{"compound": "wurtzite InSb", "observed": "InSb (cubic, F-43m): formation enthalpy = -30.5 kJ/mol (298 K)", "method": "vdW-DF3-opt2", "formation energy [eV/atom]": -0.06}
{"compound": "L10 CoPt", "space_group": "P4/mmm", "system": "+2.25% shear strain between [100] and [001]", "observed": "unstrained CoPt (P4/mmm): net moment = 1.2 μB/atom", "method": "r2SCAN+SOC", "magnetic moment [μB/atom]": 1.21}
{"compound": "intermetallic Nb6InGa", "space_group": "Pm-3", "system": "uniaxial strain ∥ [111]: +1.2%", "method": "PET-OMAD-S (machine-learned potential)", "energy relative to the unstrained cell [meV/atom]": 0.681, "uniaxial stress, positive in tension [GPa]": 0.983}
{"compound": "DyPd5Ge2", "space_group": "Immm", "method": "PET-OMat-S (machine-learned potential)", "remark": "without LO-TO splitting", "highest zone-center phonon [cm-1]": 261}
{"compound": "Cu2C3S3", "space_group": "P-1", "method": "PET-OMAD-S (machine-learned potential)", "lowest optical phonon at the zone centre (negative if imaginary) [cm⁻¹]": 42.87}
{"compound": "SnO (tin oxide)", "space_group": "Pca21", "method": "r2SCAN+rVV10", "hole mass (harmonic mean over directions) [m_e]": 0.842, "median energy of the optical transitions [eV]": 4.513}
{"compound": "Ag9NTe3", "space_group": "Pm-3m", "method": "BEEF-vdW", "density of states within about 0.4 eV of the Fermi level [states/eV per atom]": 0.245, "shear modulus (Hill average) [GPa]": 8.25, "Young's modulus (Hill average) [GPa]": 23.52, "elastic constant C11 [GPa]": 58.70, "elastic constant C12 [GPa]": 50.16, "elastic constant C44 [GPa]": 12.79}
{"compound": "Ag2MgI4 (silver magnesium iodide)", "space_group": "Cmmm", "method": "rMGGAC", "remark": "doubtful", "hole mass (harmonic mean over directions) [m_e]": 0.437}
{"compound": "CuAg4Zn4", "space_group": "I4/mmm", "system": "on the lattice of AuAg4Zn4", "method": "HISS", "density of states within about 0.2 eV of the Fermi level [states/eV per atom]": 0.251}
{"compound": "intermetallic Ta2MnNi", "space_group": "P4/mmm", "system": "at the lattice parameters of Ta2MnRu", "method": "r2SCAN meta-GGA", "density of states within about 0.2 eV of the Fermi level [states/eV per atom]": 0.980, "mean Fermi velocity [10⁵ m/s]": 2.966}
{"compound": "La4SnPTe2", "space_group": "P2/m", "method": "r2SCAN meta-GGA", "remark": "doubtful: it includes the strain energy of another functional's geometry", "formation energy [eV/atom]": -1.64}
{"compound": "As4N6O", "space_group": "Pnnm", "system": "on the lattice of P4N6O", "method": "HSE06 hybrid DFT", "calculated band gap [eV]": 3.68}
{"compound": "BaSiP2O8", "space_group": "C2/m", "method": "MACE-MPA-0 (machine-learned potential)", "volume [Å³/atom]": 13.0}
{"compound": "SrPdBi2O6 (strontium palladium bismuth oxide)", "space_group": "R3", "method": "vdW-DF2", "remark": "doubtful: the cell is unstable against strain in DFT", "shear modulus (Hill average) [GPa]": 17.22, "Young's modulus (Hill average) [GPa]": 48.56, "elastic constant C11 [GPa]": 130.2, "elastic constant C12 [GPa]": 108.2, "elastic constant C13 [GPa]": 66.92, "elastic constant C33 [GPa]": 99.27}
{"compound": "intermetallic TaCrIr6", "space_group": "P4/mmm", "method": "r2SCAN meta-GGA", "formation energy [eV/atom]": -0.46}
{"compound": "BaCuAsF", "space_group": "P4/nmm", "method": "HSEsol", "density of states within about 0.2 eV of the Fermi level [states/eV per atom]": 0.295}
{"compound": "scheelite WSrO4", "system": "uniaxial strain ∥ [110]: -1.5%", "method": "optB88-vdW", "energy relative to the unstrained cell [meV/atom]": 1.166, "uniaxial stress, positive in tension [GPa]": -1.680}
{"compound": "W3GaC2 (tungsten gallium carbide)", "space_group": "P63/mmc", "method": "PET-OMat-S (machine-learned potential)", "shear modulus (Hill average) [GPa]": 97.12, "Young's modulus (Hill average) [GPa]": 254.4, "elastic constant C11 [GPa]": 338.6, "elastic constant C12 [GPa]": 132.6, "elastic constant C13 [GPa]": 186.6, "elastic constant C33 [GPa]": 317.0}
{"compound": "intermetallic Ta2NbAl5", "space_group": "I4/mmm", "method": "PET-OMAD-S (machine-learned potential)", "remark": "without LO-TO splitting", "highest zone-center phonon [cm-1]": 322}
{"compound": "SnPAs2", "space_group": "R3m", "method": "rVV10", "remark": "without LO-TO splitting", "highest zone-center phonon [cm-1]": 340}
{"compound": "TiNbSb (titanium niobium antimonide)", "space_group": "P4/nmm", "method": "r2SCAN+SOC", "formation energy [eV/atom]": -0.36}
{"compound": "Mg2Hg2S3Te", "space_group": "P4mm", "system": "at the lattice parameters of Hg2Cd2S3Te", "method": "r2SCAN meta-GGA", "reflectance at 589 nm [%]": 26.95, "refractive index at 589 nm": 2.748, "extinction coefficient at 589 nm": 1.000, "refractive index at 193 nm": 1.972, "extinction coefficient at 193 nm": 1.607}
{"compound": "La2FeHgO6", "space_group": "R-3", "method": "DFT (PBEsol)", "magnetic moment [μB/atom]": 0.20}
{"compound": "intermetallic TiIrGa", "space_group": "P63/mmc", "method": "MACE-MPA-0 (machine-learned potential)", "formation energy [eV/atom]": -0.68}
{"compound": "BiFeO3", "space_group": "P4mm", "system": "+3% uniaxial strain along [100], other dimensions held", "observed": "unstrained BiFeO3 (rhombohedrally distorted perovskite, R3c): ordered moment = 4.11 μB (single crystal, for Fe)", "method": "rev-vdW-DF2", "largest spin moment on one atom [μB]": 3.692, "energy relative to the unstrained cell [meV/atom]": 6.192, "uniaxial stress, positive in tension [GPa]": 5.272}
{"compound": "AgMnTe2 (silver manganese telluride)", "space_group": "R3m", "method": "HSE06 hybrid DFT", "remark": "not the ground state", "calculated band gap [eV]": 0.00}
{"compound": "COSe", "space_group": "R3m", "system": "at 4 GPa", "method": "rVV10", "hole mass (harmonic mean over directions) [m_e]": 1.557}
{"compound": "BaSbAsO6", "space_group": "P-31m", "method": "OFR2", "volume [Å³/atom]": 14.7}
{"compound": "intermetallic IrNi5", "space_group": "C2/m", "system": "uniaxial strain ∥ [001]: +1.6%", "method": "r2SCAN meta-GGA", "magnetic moment [μB/atom]": 0.78}
{"compound": "Nb4AlGeC2", "space_group": "P-6m2", "method": "r2SCAN meta-GGA", "elastic constant C33 [GPa]": 284.1, "elastic constant C44 [GPa]": 158.4, "Poisson's ratio (Hill average)": 0.268, "longitudinal speed of sound in a polycrystal [km/s]": 6.794, "transverse speed of sound in a polycrystal [km/s]": 3.824, "elastic Debye temperature [K]": 519.9}
{"compound": "Sn2O", "space_group": "P42/mnm", "method": "PET-MAD-S 1.6 (machine-learned potential)", "volume [Å³/atom]": 21.3}
{"compound": "intermetallic Pt2AgAuGa4", "space_group": "Pm", "system": "(010) biaxial strain, ε = +2%", "method": "HSE06 hybrid DFT", "calculated band gap [eV]": 0.00}